formula & symmetry & case & theory & result & lab value \\
\hline
BaAg2Pb2 & I4/mmm & - & PBEsol & density ρ 9.100 g/cm^3; mean nearest-neighbour distance 3.017 Å; a 4.879 Å; unit-cell edge length c 11.77 Å; mean distance d$_{avg}$ of the 5 nearest atoms from the Pb site 2.867 Å & - \\
PdRh$_3$ & P-6m2, #187 & - & r²SCAN & density ρ 12.25 g/cm^3; mean nearest-neighbour distance 2.673 Å; a 2.712 Å; unit-cell edge length c 8.829 Å; mean distance d$_{avg}$ of the 12 nearest atoms from the Pd site 2.733 Å & - \\
ordered Mg$_3$Ga$_{0.5}$Al$_{0.5}$ & Amm2, #38 & - & r²SCAN & density ρ 2.452 g/cm^3; mean nearest-neighbour distance 3.040 Å; a 4.992 Å; cell length b 6.219 Å; unit-cell edge length c 10.58 Å; mean distance d$_{avg}$ of the 12 nearest atoms from the Ga site 3.069 Å & - \\
BaFe$_2$S$_6$Sr & Fm-3m, #225 & - & PBEsol & density ρ 4.512 g/cm^3; mean nearest-neighbour distance 2.491 Å; a 9.200 Å; mean distance d$_{avg}$ of the 2 nearest atoms from the S site 2.300 Å & - \\
PbZnSn2Se4 & Pmmm & - & r²SCAN & density ρ 6.688 g/cm^3; mean nearest-neighbour distance 2.844 Å; a 4.077 Å; cell length b 5.987 Å; unit-cell edge length c 8.399 Å; mean distance d$_{avg}$ of the 6 nearest atoms from the Zn site 2.810 Å & - \\
BaCu$_2$S$_2$ & P-3m1, #164 & - & HSE06 & density ρ 5.323 g/cm^3; mean nearest-neighbour distance 2.531 Å; a 4.094 Å; unit-cell edge length c 7.061 Å; mean distance d$_{avg}$ of the 6 nearest atoms from the Ba site 3.094 Å & - \\
I$_4$In$_2$Sn & C2/m, #12 & at 0.5 GPa & PBEsol & density ρ 5.583 g/cm^3; mean nearest-neighbour distance 3.173 Å; minimum distance from I to its nearest neighbors 3.137 Å; longest I–X distance (X = first-shell neighbor) 3.871 Å; relative change in volume ΔV/V$_0$ -15.03 % & - \\
Ag$_2$AlCu$_2$ & I4/mmm, #139 & - & r²SCAN & density ρ 8.557 g/cm^3; mean nearest-neighbour distance 2.591 Å; a 2.942 Å; unit-cell edge length c 16.59 Å; mean distance d$_{avg}$ of the 13 nearest atoms from the Cu site 2.729 Å & - \\
InGaS2 & R3m & - & r²SCAN+D3(BJ) & density ρ 4.325 g/cm^3; mean nearest-neighbour distance 2.428 Å; a 3.719 Å; unit-cell edge length c 47.82 Å; mean distance d$_{avg}$ of the 3 nearest atoms from the S site 2.428 Å & - \\
ordered Zr$_{0.5}$Hf$_{0.5}$N & R-3m, #166 & - & r²SCAN & density ρ 10.44 g/cm^3; mean nearest-neighbour distance 2.262 Å; a 3.215 Å; unit-cell edge length c 15.87 Å; mean distance d$_{avg}$ of the 6 nearest atoms from the Zr site 2.315 Å & - \\
Bi$_2$SnTe$_4$ & R-3m, #166 & - & r²SCAN+rVV10 & density ρ 7.293 g/cm^3; mean nearest-neighbour distance 3.099 Å; a 4.416 Å; unit-cell edge length c 42.35 Å; mean distance d$_{avg}$ of the 6 nearest atoms from the Bi site 3.167 Å & density 7.49 g/cm³ (trigonal, calculated from lattice parameters), a = 4.403, c = 41.528 Å (300 K, powder XRD) \\
AgCo$_2$Si$_2$ & P4/mbm, #127 & - & r²SCAN & density ρ 7.850 g/cm^3; mean nearest-neighbour distance 2.398 Å; a 6.755 Å; unit-cell edge length c 2.613 Å; mean distance d$_{avg}$ of the 14 nearest atoms from the Ag site 2.773 Å & - \\